Computed values

We ran r2SCAN meta-GGA on TaSi3C2Ge2 (Cmm2, No. 35) (under an applied pressure of 5 GPa) and found that its cell volume per atom is 14.6 Å^3/atom. We ran DFT (PBE) on GeO2 (C222_1, No. 20) and found that its cell volume per atom is 17.0 Å^3/atom. Measurements on GeO2 (P42/mnm) find a volume of 9.23 Å³/atom (diffraction). When Sb2TeSe (P3m1, No. 156) is calculated with PBE+D3(BJ), the cell volume per atom is 28.9 Å^3/atom. We ran revTPSS on HfVCSi (R3m) and found that its cell volume per atom is 13.4 Å^3/atom. When CaAl2ZrO6 (P4/mmm) is calculated with SCAN, the cell volume per atom is 9.7 Å^3/atom. We ran MACE-MPA-0 (machine-learned potential) on Ni3PtGe2Si2 (Pm, No. 6) and found that its cell volume per atom is 13.7 Å^3/atom. We ran PET-OMat-S (machine-learned potential) on AlCuNi (F-43m, No. 216) and found that its cell volume per atom is 14.3 Å^3/atom. We ran DFT (PBE) on Cr3FeSi4 (R3) (+2.4% biaxial strain in the (0001) plane) and found that its cell volume per atom is 12.3 Å^3/atom. We ran SevenNet-l3i5 (machine-learned potential) on L21 Ni2MnSi and found that its cell volume per atom is 11.5 Å^3/atom. When RbCs3 (Fm-3m, No. 225) ((111) plane strained biaxially by -1%) is calculated with DFT (PBE), the cell volume per atom is 107.0 Å^3/atom. When Zn2CdMgO4 (Cm, No. 8) (ε_[010] = +1.5%, uniaxial) is calculated with PW91, the cell volume per atom is 13.4 Å^3/atom. When SnGeSb4Te8 (Cm, No. 8) ((100) plane strained biaxially by -1.5%) is calculated with PBE+D3(BJ), the cell volume per atom is 30.6 Å^3/atom. We ran PET-OMat-S (machine-learned potential) on NiCo2Fe3 (P-3m1, No. 164) and found that its cell volume per atom is 11.5 Å^3/atom. We ran DFT-LDA on BaSb2 (P2_1/m, No. 11) ((001) plane strained biaxially by -1.5%) and found that its cell volume per atom is 32.8 Å^3/atom. We ran DFT (PBEsol) on cubic Ti2C and found that its cell volume per atom is 13.0 Å^3/atom. We ran PET-OMat-S (machine-learned potential) on ZrHfCo4Si4 (Cmmm, No. 65) ((001) plane strained biaxially by +1.5%) and found that its cell volume per atom is 13.7 Å^3/atom. We ran DFT (PBE) on Sr2SCl2 (Ibam, No. 72) and found that its cell volume per atom is 33.9 Å^3/atom. When NaCl-type SrS (ε_[001] = +2%, uniaxial) is calculated with WC, the cell volume per atom is 27.2 Å^3/atom. Experimentally, unstrained SrS (Fm-3m) has a volume of 27.27 Å³/atom (diffraction). When ZnHgPtGd (F-43m, No. 216) is calculated with DFT (PBE), the cell volume per atom is 20.5 Å^3/atom. When Ti3ZrO8 (P2/m, No. 10) is calculated with GFN1-xTB (tight binding), the cell volume per atom is 9.9 Å^3/atom. When PdSn4 (Ccce) (-0.5% uniaxial strain along [001]) is calculated with r2SCAN meta-GGA, the cell volume per atom is 24.1 Å^3/atom. Measurements on unstrained PdSn4 (Ccce) find a volume of 23.55 Å³/atom (diffraction). We ran DFT (PBEsol) on Pb2TeS (R-3m) and found that its cell volume per atom is 29.3 Å^3/atom. We ran r2SCAN meta-GGA on Al5GaAs6 (P3m1, No. 156) and found that its cell volume per atom is 22.9 Å^3/atom. We ran DFT-LDA on In3P2Sb (P3m1) (-1% biaxial strain in the (0001) plane) and found that its cell volume per atom is 27.4 Å^3/atom.